Computed values

Formula & Space group & System & Theory & Remark & Result & measured \\
\hline
MgZnIn$_{2}$As$_{2}$Se$_{2}$ & Pm & - & PET-OMat-S (machine-learned potential) & - & alloy formation enthalpy from the R3m parent compounds ZnInAsSe and MgInAsSe 2.099 meV atom⁻¹ & - \\
Lu2Sc2In2O & Fmmm & - & SevenNet-0 (machine-learned potential) & doubtful: it relaxed to a cell whose proportions differ from the given one's by over 8% & volume per atom 22 A^3/atom & - \\
pyrite-type MgO$_{2}$ & - & Lu replacing Mg (Lu$_\text{Mg}$), 1 in 16 & r²SCAN & - & net spin magnetisation per cell 1 μ_B; largest on-site spin moment 0.077 μ_B & - \\
Ni$_{2}$SbTe$_{3}$ & P-3m1 & Mn replacing Ni (Mn$_\text{Ni}$) (next to 6 Te), 1 in 12 & MACE-MPA-0 (machine-learned potential) & - & substitution energy E$_{sub}$ 0.2 eV & - \\
YTaN$_{2}$O & Pmc2$_{1}$ & (110) surface, 6.3 Å film & r²SCAN+D3(BJ) & - & ionization energy 6.3 eV & - \\
BaCaAu$_{2}$ & Fm-3m & - & PET-MAD-S 1.6 (machine-learned potential) & - & lowest optical-branch frequency at the BZ center (negative for an imaginary mode) 51.17 cm-1 & - \\
TiTa$_{2}$C$_{2}$ & C2/c & - & r²SCAN & - & DOS within ~0.2 eV of E$_{F}$ 0.509 states/eV per atom & - \\
AuSnBi & F-43m & (110) surface, 12.1 Å film & HSE & doubtful: it includes the strain energy of another functional's geometry & γ$_{surf}$ 0.4 J m⁻² & - \\
AlB2-type ScB2 & P6/mmm & Ru substituting for Sc, 1 in 8 & r²SCAN+D3(BJ)-ATM & - & DOS within ~0.4 eV of E$_{F}$ 0.194 states/eV per atom & - \\
Ca$_{2}$PdIn & P4/mmm & neutral H interstitial defect (H$_\text{i}$), 32-atom cell, from the pure elements & HSE & doubtful: it includes the strain energy of another functional's geometry & formation energy -0.4 eV & - \\
Ir$_{2}$Si & Fm-3m & (111) surface, 12.9 Å film & HSEsol & - & DOS within ~0.2 eV of E$_{F}$ 0.548 states/eV per atom & - \\
MgRh$_{3}$In$_{2}$ & P-3m1 & (11-20) surface, 8.9 Å film & r²SCAN & - & DOS within ~0.2 eV of E$_{F}$ 0.497 states/eV per atom & - \\
Zr$_{2}$TiS$_{3}$Se$_{3}$ & R3 & - & TASK & - & energy at which optical absorption first reaches 10 per micrometre 1.590 eV; reflectance R at λ = 589 nm 38.66 %; refractive index at 589 nm 3.910; extinction coefficient κ (λ = 589 nm) 1.178; refractive index at 193 nm 2.000; extinction coefficient κ (λ = 193 nm) 1.608 & - \\
Ga$_{7}$As$_{5}$Sb$_{2}$ & Cm & neutral Sb vacancy (V$_\text{Sb}$) (site 2 of 2), 42-atom cell & vdW-DF & - & calculated HOMO-LUMO gap 0.000 eV & - \\
Hf5VC2N4 & P3m1 & neutral C vacancy (next to 3 Hf and 3 V), 48-atom cell & GGA-PBEsol & - & DOS within ~0.4 eV of E$_{F}$ 0.327 states/eV per atom; spin polarization near the Fermi level 0.50 %; net spin magnetisation per cell 0.235 μ_B; largest on-site spin moment 0.333 μ_B & - \\
In$_{2}$AlP$_{3}$ & Cm & (010) surface, 18.3 Å film & HSE & - & γ$_{surf}$ 0.8 J m⁻² & - \\
Ba$_{4}$SrIn$_{6}$ & P-6m2 & neutral N interstitial defect (N$_\text{i}$), 33-atom cell & HSE & - & DOS within ~0.4 eV of E$_{F}$ 0.538 states/eV per atom & - \\
MgZn2O3 & Pmn21 & (100) surface, 9.7 Å film & HSE & - & calculated energy gap 3.3 eV & MgZn2O3 (alloy, P63mc): band gap = 3.99 eV (film, optical transmission) \\
CdHgZn5Te7 & R3m & neutral Hg-on-Zn antisite (site 1 of 5), 42-atom cell, from the pure elements & GGA-PBEsol & - & formation energy 0.5 eV & - \\
Cd$_{2}$Zn$_{3}$O$_{5}$ & Imm2 & - & HSE & - & calculated widest DOS gap near the Fermi level E$_{F}$ 1.618 eV; calculated HOMO-LUMO gap 1.618 eV & Cd0.4Zn0.6O (alloy, wurtzite, P63mc): optical gap = 2.95 eV (direct, electrodeposited polycrystalline film, optical transmission) \\
Sc3ZrPd2 & P4/mmm & - & PET-OMat-S (machine-learned potential) & - & G$_{H}$ 35.13 GPa; Hill-averaged Young's modulus 92.87 GPa; second-order elastic constant C$_{11}$ 132.3 GPa; second-order elastic constant C$_{12}$ 71.50 GPa; second-order elastic constant C$_{13}$ 70.81 GPa; second-order elastic constant C$_{33}$ 100.1 GPa & - \\
BaPb$_{2}$SrO$_{4}$ & Cmmm & - & HSE & - & bulk modulus B$_{0}$ 91 GPa & - \\
Mg$_{4}$Pd$_{2}$Ag$_{3}$ & P-3m1 & Zn replacing Mg (Zn$_\text{Mg}$) (next to 7 Ag, 4 Mg and 3 Pd), 1 in 16 & r²SCAN & - & DOS within ~0.4 eV of E$_{F}$ 0.330 states/eV per atom & - \\
Ca$_{3}$PdZn$_{8}$ & C2/m & - & MACE-MPA-0 (machine-learned potential) & - & formation energy from the elements -0.4 eV/atom & - \\
ScHfRhCo & F-43m & (110) surface, 11.2 Å film & HSE & - & work function Φ 4.1 eV & - \\
Mo$_{3}$Cr & P4/mmm & - & GGA-PBEsol & - & DOS within ~0.4 eV of E$_{F}$ 0.752 states/eV per atom & - \\
La$_{2}$GeI$_{2}$ & P-3m1 & nanosheet, 2 layers & HISS & - & electron affinity χ 4.5 eV & - \\
AgP$_{2}$VS$_{6}$ & P2/c & nanosheet, 2 layers & HSE06+D3(BJ) & not the ground state & largest on-site spin moment 1.856 μ_B & - \\
B$_{4}$P$_{3}$As & P3m1 & (11-20) surface, 4.8 Å film & HSE & - & electron affinity χ 5.3 eV & - \\
bcc Cr & - & substitutional Lu dopant (Lu$_\text{Cr}$), 1 in 32 & optB88-vdW & - & DOS within ~0.4 eV of E$_{F}$ 0.748 states/eV per atom & - \\
Nb$_{2}$W$_{8}$Mo & C2/m & (100) surface, 15.6 Å film & rev-vdW-DF2 & - & work function Φ 4.1 eV & - \\
Nb2Sn3S7Se3 & Cm & sheet, 1 layer & rVV10 & - & calculated E$_{g}$^dir 0.408 eV & - \\